First-principles data

TiWO5 (Pnma), (100) surface, on: cation by r²SCAN+U => H2O adsorption energy (ΔE_ads) at a cationic metal or metalloid center -0.95 eV, NH3 adsorption energy (ΔE_ads) at a cationic metal or metalloid center -1.32 eV, adsorption energy difference (H2O minus NH3) at a metal or metalloid cation site 0.38 eV
orthorhombic K4IrAgSn9 (Fmm2) by r²SCAN+rVV10, from the elastic constants => polycrystalline longitudinal sound velocity 2.14 km/s, polycrystalline shear wave velocity v_s 1.02 km/s, elastic Debye temperature 101 K
orthorhombic RbLiO (Cmce) by G₀W₀@r²SCAN => computed G0W0 band gap 4.85 eV
21R-SiC (R3m) by DFT-r2SCAN => formation energy from the elements -0.30 eV per atom; vs measured: SiC (phase not stated): formation enthalpy -65.3 kJ/mol (298 K, marked uncertain)
monoclinic MgPtO2(OH)2 (P2_1/c) by DFT-r2SCAN => modulus of elasticity in shear 88 GPa, Young's modulus (Y) 224 GPa
(001) orthorhombic MnCo2Sn3 surface (Cmmm) by DFT-r2SCAN => r2SCAN molecular adsorption energy of H2O -0.51 eV
orthorhombic K2PdP2 (Cmcm) by r²SCAN+rVV10 => V/N 25.6 Å³/atom; vs measured: volume 26.05 Å³/atom (diffraction)
Mn4Cr6Si2Te15 (P31m), (0001) surface by r²SCAN+rVV10 => surface formation energy 0.12 J/m²
LiAlGeTe4 (I-4) by DD-RSH-CAM with spin-orbit coupling => computed bandgap 1.32 eV
ZnBeAlPN4 (Pna21) by DFT-r2SCAN => clamped-ion permittivity ε_∞ computed with the r2SCAN functional 4.54
hexagonal OsIr (P-6m2) by DFT-r2SCAN => net magnetic moment μ 0.00 Bohr magnetons per atom
rhombohedral InTe (R3m) by DFT-HSE06 => computed lowest direct bandgap 1.02 eV, computed E_g^SOC 0.91 eV; vs measured: InTe (tetragonal TlSe-type, I4/mcm): band gap 0.4 eV (77 K, scanning tunnelling spectroscopy)
(11-20) rhombohedral Mg5TeSe4 surface (R3m) by r²SCAN+rVV10 => surface formation energy 0.74 J/m²
SrHfO3 (Pnma), (100) surface by DFT-r2SCAN => surface formation energy 1.45 J/m²
orthorhombic SnGeSeS (Pmc2_1) by the study of doping limits (r²SCAN+rVV10, against HSE06's band edges) => n-type doping limit (E_CBM − E_F) 0.32 eV
tetragonal Na2MgSbI (P4/nmm), interstitial hydrogen by the study of a defect (r²SCAN, against HSE06's band edges) => E_form (mid-gap Fermi level, growth conditions favoring the defect) 1.66 eV